First-principles data

CsGaS₃ (P2₁/c) was studied in r²SCAN, where its bulk modulus B0 equals 13 GPa. dititanium nitride (P4/nmm) was studied in r²SCAN, where its bulk modulus B0 equals 202 GPa. Al₂Te₅ (C2/m) was studied in r2SCAN+rVV10, where its bulk modulus B0 equals 20 GPa. BaGeO₉Si₃ (Ama2) was studied in r²SCAN, where its bulk modulus B0 equals 140 GPa. CuGaMg₂Se₄ (I4̄) was studied in r²SCAN, where its bulk modulus B0 equals 58 GPa. BNaO₄Zn₂ (P2₁/c) was studied in r²SCAN, where its bulk modulus B0 equals 82 GPa. PdSe₃Sn (C2/m) was studied in r2SCAN+rVV10, where its bulk modulus B0 equals 27 GPa. farringtonite Mg3(PO4)2 (P21/c) was studied in r2SCAN+rVV10, where its bulk modulus B0 equals 85 GPa. Experiment gives it a bulk modulus of 81.6 GPa (chopinite (Mg-sarcopside), Mg3(PO4)2-II, powder, 300 K, synchrotron energy-dispersive XRD). BiLi₂Na (Fm3̄m) was studied in r2SCAN+rVV10, where its bulk modulus B0 equals 28 GPa. Within r2SCAN+U, hexavanadium tridecaoxide (C2/m) is found to have a bulk modulus B0 of 177 GPa. S₂Sc₃Si (C2/m) was studied in r2SCAN+rVV10, where its bulk modulus B0 equals 95 GPa. Within r²SCAN, La3Zn2 (I4/mmm) is found to have a bulk modulus B0 of 38 GPa.